Computed values

compound, space group, case, method, result, experiment
Cu₂Ni₂Co, "R3m, #160", -, SevenNet-l3i5 (machine-learned potential), average volume per atom 11.3 Å³/atom, -
ZrTi3Si4, Pm, -, LAK, average volume per atom 15.8 Å³/atom, -
MoKS₂, "P1̄, #2", -, SCAN, CBM effective mass 0.59 mₑ, -
Hf2ZrNb2N5, Immm, -, WC, "near-Fermi-level density of states (DOS, window half-width ≈ 0.2 eV) 0.443 states/eV per atom", -
fcc Co, -, -, RPBE, total magnetic moment per atom 1.68 Bohr magnetons per atom, "saturation moment per atom = 1.7 μB (fcc, bulk phase value)"
ordered ZrGe₀.₅Si₀.₅O₄, "I4̄, #82", -, HSE06 hybrid DFT, computed band gap 5.76 eV, -
ordered GeS₀.₁₂₅Se₀.₈₇₅, "Pm, #6", +1.2% shear deformation between [010] and [100], rev-vdW-DF2, CBM effective mass 0.23 mₑ, -
ZrTiSi2, Pmc21, -, r2SCAN meta-GGA, ΔH_f -0.86 eV per atom, -
ZnGeBr₆, -, ultrathin sheet, PBE0@PBE, E_vac − E_VBM 8.28 eV, -
GeSi₂N₄, "Imma, #74", under biaxial strain of -1.6% in the (001) plane, MACE-MPA-0 (machine-learned potential), E_strain 8.647 meV/atom; avg. in-plane stress (+ = tension) -9.856 GPa, -
Sn₃MoS₈, "R3̄m, #166", -, DFT (PBE), ΔH_f -0.35 eV per atom, -
ZrSiC₂, "R3m, #160", -, GLLB-SC, CBM effective mass 0.60 mₑ, -
defect chalcopyrite CdGa2Se4, I-4, -1% biaxial strain in the (001) plane, DFT (PBE), average volume per atom 26.8 Å³/atom, unstrained CdGa2Se4 (I-4): volume = 25.28 Å³/atom (diffraction)
PbSi₅N₈, "Pm, #6", -, DFT (PBEsol), average Pb-site bond length (4 nearest neighbors) 2.082 angstrom, -
NiPdPtCo, "P4mm, #99", -, DFT (PBE), average volume per atom 13.4 Å³/atom, -
δ3-MoN, -, under biaxial strain of +0.8% in the (0001) plane, DFT-LDA, "near-Fermi-level density of states (DOS, window half-width ≈ 0.4 eV) 0.379 states/eV per atom", -